r2SCAN meta-GGA gives Ti₃WAl₂ (P4/mmm) a cell length a of 3.239 Å, a c-axis lattice parameter of 9.218 Å, a ρ of 6.549 g/cc and a mean NN distance of 2.744 Å.
r2SCAN meta-GGA gives Ba4Zr3TiO12 (P4/mmm) (at 8 GPa) a cell length a of 4.106 Å, a c-axis lattice parameter of 16.34 Å, a ρ of 6.408 g/cc, a mean NN distance of 2.194 Å, a minimum first-shell distance around O of 1.908 Å and a longest O bond length in the first coordination shell of 2.101 Å.
r²SCAN+D3(BJ) gives ReF6 (P-31m) a cell length a of 4.882 Å, a c-axis lattice parameter of 4.592 Å, a ρ of 5.260 g/cc and a mean NN distance of 1.852 Å. In the lab, ReF6 (phase not stated) shows a density of 4.06 g/cm³ (solid, below melting point).
r²SCAN+D3(BJ) gives C₃₄H₄₂N₆NiS₄ (P1̄) (external pressure of 0.5 GPa) (remark: doubtful: two programs disagree under rVV10) a cell length a of 6.869 Å and a c-axis lattice parameter of 15.80 Å.
r2SCAN meta-GGA gives Al₂In₂NPAs₂ (Pmm2) a cell length a of 3.823 Å, a cell parameter along the b axis of 7.998 Å, a c-axis lattice parameter of 5.498 Å, a ρ of 4.726 g/cc and a mean NN distance of 2.270 Å.
HSE06+D3 gives C₁₂H₄F₄Cl₂Se₂ (P1̄) (-1% [010] uniaxial strain) a cell length a of 6.095 Å, a cell parameter along the b axis of 7.340 Å, a c-axis lattice parameter of 8.017 Å, a ρ of 2.234 g/cc, a mean NN distance of 1.336 Å and a minimum first-shell distance around C of 1.082 Å.
r2SCAN meta-GGA gives Co₂Ni₃Cu₂Al₇ (Amm2) (-1% (010) biaxial strain) a cell length a of 2.820 Å, a cell parameter along the b axis of 4.099 Å, a c-axis lattice parameter of 28.36 Å, a ρ of 6.177 g/cc, a mean NN distance of 2.443 Å and a minimum first-shell distance around Al of 2.405 Å.
r2SCAN meta-GGA gives Ag₄SiGeS₆ (Cm) (external pressure of 2 GPa) a cell length a of 7.062 Å, a cell parameter along the b axis of 11.38 Å, a c-axis lattice parameter of 6.256 Å, a ρ of 4.789 g/cc, a mean NN distance of 2.246 Å and a minimum first-shell distance around Ag of 2.452 Å.
r2SCAN meta-GGA gives cubic antiperovskite Ca₃SnO (external pressure of 0.5 GPa) a cell length a of 4.813 Å, a ρ of 3.796 g/cc, a mean NN distance of 2.606 Å, a minimum first-shell distance around Sn of 3.404 Å, a longest Sn bond length in the first coordination shell of 3.404 Å and a ΔV/V of -0.820 %. Experimentally, Ca3SnO (cubic antiperovskite, Pm-3m) at ambient pressure has a = 4.83 Å.
HSE06 hybrid DFT predicts that KCN₅O₂ (Cc) (-1.5% (001) biaxial strain) has a cell length a of 11.40 Å, a cell parameter along the b axis of 5.133 Å, a c-axis lattice parameter of 8.927 Å, a ρ of 1.952 g/cc, a mean NN distance of 1.453 Å and a minimum first-shell distance around C of 1.326 Å.
r2SCAN meta-GGA predicts that Zr3Ga4 (Immm) (-0.5% biaxial strain in the (001) plane) has a cell length a of 3.803 Å, a cell parameter along the b axis of 3.890 Å, a c-axis lattice parameter of 17.50 Å, a ρ of 7.089 g/cc, a mean NN distance of 2.585 Å and a minimum first-shell distance around Zr of 2.800 Å.
r2SCAN meta-GGA gives MgSc₄Ir₂ (R3̄m) a cell length a of 4.662 Å, a c-axis lattice parameter of 22.02 Å, a ρ of 7.072 g/cc and a mean NN distance of 2.736 Å.